First-principles data

Crystal & Space group & System & Theory & Cell volume per atom [Å^3/atom] & observed \\
\hline
Ga3BP4 & R3m & - & GFN1-xTB (tight binding) & 20 & - \\
CuAl$_{3}$ & P$\bar{3}$m1, No. 164 & - & EAM (force field) & 16 & - \\
SnGe5 & P3m1 & at 4.5 GPa & LDA & 22 & - \\
Mg$_{2}$Al$_{3}$GaO$_{8}$ & Cm, No. 8 & - & r2SCAN & 9 & - \\
HfAg$_{5}$ & P4/mmm, No. 123 & - & r2SCAN+rVV10 & 18 & - \\
Zn2Si & Fm-3m & - & BEEF-vdW & 18 & - \\
BaRa$_{3}$Pd$_{2}$O$_{6}$ & C2, No. 5 & - & PET-MAD-S 1.6 (machine-learned potential) & 18 & - \\
ZnBr$_{2}$ & P$\bar{3}$m1, No. 164 & - & r2SCAN+rVV10 & 25 & ZnBr2 (I41/acd): volume = 29.42 Å³/atom (diffraction) \\
Fe$_{3}$Al & Fm$\bar{3}$m, No. 225 & - & EAM (force field) & 13 & - \\
InGaTe$_{2}$ & P4/mmm, No. 123 & at 6 GPa & r2SCAN+rVV10 & 25 & - \\
Ba3Pb2SnS6 & C2 & - & HSE06 & 30 & - \\
Ti$_{3}$Sn & I4/mmm, No. 139 & - & HISS & 18 & - \\